{"formula": "Sn3VSe3Te5", "sg": "P3m1", "xc": "hybrid DFT (HSE06)", "magnetization M [μB per atom]": 0.2}
{"formula": "VPt2Se3Te3", "sg": "Cm", "xc": "rev-vdW-DF2", "magnetization M [μB per atom]": 0.2}
{"formula": "Pb2MnZnO2SeS", "sg": "P3m1", "xc": "DFT (PBEsol)", "remark": "doubtful: a reported test of magnetic order or of stability may not show what is said of it", "magnetization M [μB per atom]": 0.6}
{"formula": "Ru2Co4Cu", "sg": "R3m", "xc": "DFT (r2SCAN)", "magnetization M [μB per atom]": 1.2}
{"formula": "Ni2VPO7", "sg": "Cm", "case": "magnetic moments in a 120° spiral", "xc": "hybrid DFT (HSE06)", "magnetization M [μB per atom]": 0.0}
{"formula": "InTiTe2", "sg": "P4/mmm", "xc": "r2SCAN+SOC", "magnetization M [μB per atom]": 0.5}
{"formula": "NiGeF4", "sg": "C2/c", "case": "under an applied pressure of 3 GPa", "xc": "hybrid DFT (HSE06)", "magnetization M [μB per atom]": 0.3}
{"formula": "MnRu4Pb3", "sg": "I4/mmm", "case": "ε_biax = +0.8% in the (001) plane", "xc": "DFT (r2SCAN)", "magnetization M [μB per atom]": 0.0}
{"formula": "MgMoF6", "sg": "P-31c", "case": "+1.6% (0001) biaxial strain, out-of-plane dimension fixed", "xc": "HSE12s", "magnetization M [μB per atom]": 0.2}
{"formula": "NbMoCo10", "sg": "R-3", "xc": "DFT (PBEsol)", "magnetization M [μB per atom]": 0.8}
{"formula": "W2CrMn", "sg": "Fm-3m", "case": "using the V2CrMn cell parameters", "xc": "WC", "magnetization M [μB per atom]": 0.0}
{"formula": "CrNi6As", "sg": "P4/mmm", "xc": "DFT (r2SCAN)", "remark": "doubtful", "magnetization M [μB per atom]": 0.7}
{"formula": "VCu5", "sg": "Cmmm", "case": "on the lattice of VNi5", "xc": "DFT (PBEsol)", "magnetization M [μB per atom]": 0.3}
{"formula": "La2FeScSe6", "sg": "Fm-3m", "case": "under an applied pressure of 2 GPa", "xc": "DFT (r2SCAN)", "magnetization M [μB per atom]": 0.1}
{"formula": "Pt5FeZn4", "sg": "P4/mmm", "xc": "DFT-LDA", "magnetization M [μB per atom]": 0.3}
{"formula": "SrMnSb2", "sg": "P4/nmm", "xc": "DFT (r2SCAN)", "magnetization M [μB per atom]": 0.0}
{"formula": "Cr3Au5", "sg": "Cmmm", "case": "under an applied pressure of 6 GPa", "xc": "HISS", "remark": "not the ground state", "magnetization M [μB per atom]": 1.7}
{"formula": "Co2Pd3Ni4", "sg": "C2/m", "xc": "DFT (r2SCAN)", "magnetization M [μB per atom]": 0.9}
{"formula": "SmZn2Ge2", "sg": "I4/mmm", "case": "using the SmAg2Ge2 cell parameters", "xc": "PBEsol+SOC", "magnetization M [μB per atom]": 1.2}
{"formula": "Cs2LiCrH6", "sg": "P-3m1", "case": "spins alternating (10-10) planes", "xc": "SOGGA", "magnetization M [μB per atom]": 0.0}
{"formula": "PbFe4As10O22", "sg": "P-1", "case": "ε_biax = +0.5% in the (001) plane", "xc": "hybrid DFT (HSE06)", "remark": "not the ground state", "magnetization M [μB per atom]": 0.5}
{"formula": "Co5Ni3Pt2", "sg": "Amm2", "xc": "DFT (r2SCAN)", "magnetization M [μB per atom]": 1.2}
{"formula": "UAuSb2", "sg": "P4/nmm", "xc": "DFT (r2SCAN)", "remark": "not the ground state", "magnetization M [μB per atom]": 0.6, "experiment": "saturation moment per atom = 0.2 μB (1.9 K, spontaneous magnetization)"}
{"formula": "CePd2Al3In5", "sg": "Cm", "case": "ε_biax = -3% in the (100) plane", "xc": "hybrid DFT (HSE06)", "magnetization M [μB per atom]": 0.1}